## monoclinic NbTaCN (#8), uniaxial [100] strain of +2.4%
PBEsol results
density of states within about 0.2 eV of the Fermi level: 0.537 states/eV per atom
mean Fermi velocity: 3.277 10⁵ m/s

## trigonal ZnMgSe$_2$ (#156)
vdW-DF2 results
volume: 27.4 Å³/atom

## marcasite-type FeSe$_2$ (#58), uniaxial [010] strain of +2.4%
GW (G0W0@PBE) results
remark: doubtful
calculated smallest direct gap: 0.749 eV

## AgInO2 (P4/mmm)
r2SCAN+D3(BJ) results
volume: 14.3 Å³/atom
observed: AgInO2 (R-3m): volume = 14.63 Å³/atom (diffraction)

## monoclinic Ta$_2$O$_5$ (#8)
PBEsol results
electron effective mass: 2.38 m_e

## orthorhombic RbCs$_3$F$_4$ (#65), uniaxial [100] strain of -0.75%
PBE0@PBE results
calculated band gap: 8.00 eV

## InAlN2 (Cm), +1.2% biaxial strain in the (100) plane
PBEsol results
energy relative to the unstrained cell: 3.323 meV/atom
mean in-plane stress, positive in tension: 3.755 GPa

## HfO2, sheet, +1.2% biaxial strain in its plane
PBE results
lowest optical phonon at the zone centre (negative if imaginary): 249.9 cm⁻¹

## orthorhombic Ti$_4$HfC$_2$N$_3$ (#44), (001) plane strained biaxially by -1%
PET-OMat-S (machine-learned potential) results
volume: 10.2 Å³/atom

## Fe$_2$PCl, nanosheet
PBE results
remark: doubtful
work function: 5.53 eV

## monoclinic SnSi$_3$CGe$_3$ (#8), (001) plane strained biaxially by -2.25%
MACE-MPA-0 (machine-learned potential) results
energy relative to the unstrained cell: 5.245 meV/atom
mean in-plane stress, positive in tension: -1.981 GPa

## rhombohedral AlLuO$_3$ (#161), in the InAlO$_3$ lattice
BLYP results
calculated band gap: 5.37 eV